Calculated properties

Formula & Space group & System & Theory & Result & experimental value \\
\hline
EuCl$_2$ & P$\bar{6}$2m & - & r²SCAN+rVV10 & D$_{calc}$ 5.08 g/cm3; E$_{coh}$ per atom 4.51 eV atom⁻¹ & EuCl2 (PbCl2 type, Pnma): density 4.9 g/cm³ (298 K, X-ray diffraction) \\
BiZnF$_6$ & R$\bar{3}$ & - & DFT (PBEsol) & D$_{calc}$ 4.76 g/cm3; DOS at E$_F$ 0.20 per eV per atom & - \\
GdBi$_2$AuO$_6$ & P2/m & - & r2SCAN meta-GGA & formation enthalpy -1.67 eV atom⁻¹ & - \\
CsV$_3$Sb$_4$As & P6/mmm & - & r2SCAN meta-GGA & net magnetic moment μ 0.00 μ_B/atom & - \\
LaIrIn5 & P4/mmm & no spin & r2SCAN meta-GGA & mean atomic volume 24.2 Å³/atom & - \\
KMnH3 & P63/mmc & - & r²SCAN+rVV10 & mean atomic volume 13.0 Å³/atom & - \\
KAl$_2$F$_7$ & P4/mmm & - & r2SCAN meta-GGA & D$_{calc}$ 2.91 g/cm3; energy above the lowest-energy combination of other phases 58 meV per atom; E$_{coh}$ per atom 5.10 eV atom⁻¹ & - \\
UIrSi & Pnma & - & DFT (PBE) & formation enthalpy -0.70 eV atom⁻¹ & - \\
Mn$_3$Nb$_6$O$_{11}$ & P$\bar{3}$m1 & - & r2SCAN meta-GGA & D$_{calc}$ 6.13 g/cm3; energy above the lowest-energy combination of other phases -40 meV per atom; E$_{coh}$ per atom 6.35 eV atom⁻¹ & - \\
Lu3SiC & Pm-3m & - & r2SCAN meta-GGA & modulus of rigidity (G) 80 GPa; elastic modulus 189 GPa & - \\
ScGaF6 & R-3 & - & DFT (PBE) & formation enthalpy -3.28 eV atom⁻¹ & - \\
TlMnF$_4$ & C2/c & - & r²SCAN+U & D$_{calc}$ 6.10 g/cm3; energy above the lowest-energy combination of other phases -35 meV per atom & - \\
UPtGe & Pnma & - & DFT (PBE) & theoretical band gap 0.00 eV & - \\
MnSe & P6$_3$mc & - & HSE06 hybrid DFT & theoretical band gap 3.33 eV & MnSe (P63mc): band gap 3.5 eV (nanostructure, optical gap) \\
EuTiNb$_2$N$_4$ & P$\bar{3}$m1 & - & r2SCAN meta-GGA & D$_{calc}$ 8.09 g/cm3; energy above the lowest-energy combination of other phases 29 meV per atom; E$_{coh}$ per atom 6.33 eV atom⁻¹; DOS at E$_F$ 0.24 per eV per atom & - \\
Th4Ni3Rh & P21/m & - & r2SCAN meta-GGA & mean atomic volume 21.8 Å³/atom & - \\
CaPd2Sb & Fm-3m & - & DFT (PBE) & bulk modulus K 83 GPa & - \\
TlO & R-3m & - & r²SCAN+rVV10 & D$_{calc}$ 11.20 g/cm3; E$_{coh}$ per atom 3.37 eV atom⁻¹; DOS at E$_F$ 0.008 per eV per atom & - \\
TiAu2 & Immm & - & r2SCAN meta-GGA & mean atomic volume 16.9 Å³/atom & TiAu2 (I4/mmm): volume 16.74 Å³/atom (diffraction) \\
TcCl4 & P2/c & - & r²SCAN+rVV10 & theoretical band gap 1.51 eV & - \\
Cs$_3$NaAu$_4$ & I$\bar{4}$3m & - & r2SCAN meta-GGA & net magnetic moment μ 0.00 μ_B/atom & - \\
MgIn$_2$S$_4$ & Imma & - & r2SCAN meta-GGA & bulk modulus K 74 GPa & - \\
VFe$_4$As$_4$ & C2/m & - & DFT (PBEsol) & formation enthalpy -0.28 eV atom⁻¹ & - \\
WIBr2 & Cmcm & - & r²SCAN+U & formation enthalpy -0.50 eV atom⁻¹ & - \\
Cr2CoAl2Si4 & I4/mmm & - & r2SCAN meta-GGA & mean atomic volume 12.0 Å³/atom & - \\
RbLiHfF6 & F-43m & - & r²SCAN+rVV10 & net magnetic moment μ 0.00 μ_B/atom & - \\
SnClF & Pnma & - & r²SCAN+rVV10 & mean atomic volume 22.1 Å³/atom & volume 22.59 Å³/atom (diffraction) \\
orthorhombic Ag$_2$Se & - & - & r²SCAN+rVV10 & net magnetic moment μ 0.00 μ_B/atom & - \\
Cs$_3$P$_7$ & Cm & - & r²SCAN+rVV10 & D$_{calc}$ 3.00 g/cm3; E$_{coh}$ per atom 3.22 eV atom⁻¹ & - \\
KBaBiCl$_6$ & P31c & - & HSE06 hybrid DFT & theoretical band gap 4.10 eV & - \\
Ce$_2$Ru$_5$Ge$_4$ & Fmmm & - & r2SCAN meta-GGA & D$_{calc}$ 8.88 g/cm3; energy above the lowest-energy combination of other phases 138 meV per atom; E$_{coh}$ per atom 5.51 eV atom⁻¹; DOS at E$_F$ 0.72 per eV per atom & - \\
LaScNi4 & F-43m & - & r2SCAN meta-GGA & D$_{calc}$ 7.80 g/cm3; energy above the lowest-energy combination of other phases 62 meV per atom; E$_{coh}$ per atom 4.75 eV atom⁻¹; DOS at E$_F$ 0.38 per eV per atom & - \\